orthorhombic TlPS$_3$ (Immm) by vdW-DF3-opt2 → volume 24.0 Å3/atom [measured: volume = 24.65 Å³/atom (diffraction)]
hexagonal Ti$_3$Mo$_3$Ge$_2$Si (P-62m), uniaxial strain ∥ [0001]: +2%, transverse dimensions constant by mBEEF → near-Fermi-level density of states (DOS, window half-width ≈ 0.2 eV) 0.821 states/eV per atom, strain energy per atom 4.273 meV/atom, uniaxial tensile stress (negative in compression) 4.723 GPa
InAlGa2TeSe3 (Cm) by HSE06+D3(BJ) → electron band mass 0.29 m_e
trigonal ordered Mg$_{0.5}$Zn$_{0.5}$S (P3m1), uniaxial strain ∥ [1-100]: +1% by HSE06 → theoretical bandgap energy 3.62 eV
trigonal B$_2$NP (P3m1), biaxially strained by +3% in the (10-10) plane by PBEsol (remark: doubtful: the gap is so narrow that the bands may be crossed or inverted) → theoretical E$_g$ (direct) 0.442 eV
orthorhombic AgNCO (Cmcm) by r2SCAN+D3(BJ) → unit cell dimension a 3.615 Å, unit cell dimension b 10.96 Å, length of lattice vector c 5.841 Å, volumetric mass density 4.304 g cm⁻³, average distance from each atom to its closest neighbor 1.437 Å [measured: a = 3.88, b = 10.752, c = 5.804 Å (crystal structure redetermination, on the paper's own axes), density = 4.107 g/cm³ (orthorhombic, single crystal, X-ray density, X-ray diffraction)]
hexagonal ordered LaZn$_{0.5}$Cd$_{1.5}$ (P-6m2) by r2SCAN → heat of formation -0.38 eV atom⁻¹
NiAl4 (R-3m) by BEEF-vdW → volume 14.9 Å3/atom
Cu2Co2PtNi (P4/mmm) by PBEsol+SOC → near-Fermi-level density of states (DOS, window half-width ≈ 0.4 eV) 1.183 states/eV per atom, highest spin magnetic moment among all atomic sites 1.698 μ_B, maximum absolute local orbital moment 0.099 μ_B
Co4Ni2Al3In3 (I4/mmm) by PBEsol → near-Fermi-level density of states (DOS, window half-width ≈ 0.4 eV) 0.601 states/eV per atom, spin polarisation of the electronic states near the Fermi level 5.40 %, arithmetic mean of the Voigt and Reuss shear moduli 55.30 GPa, E$_{Hill}$ 149.0 GPa, largest normal-mode wavenumber at the simulation cell's Brillouin-zone center 292.9 cm-1, highest spin magnetic moment among all atomic sites 0.456 μ_B
trigonal NbV$_2$Au$_9$ (P-3m1) by HSE06 → heat of formation -0.03 eV atom⁻¹
La2AlSn (Amm2) by MS0 → volume 30.6 Å3/atom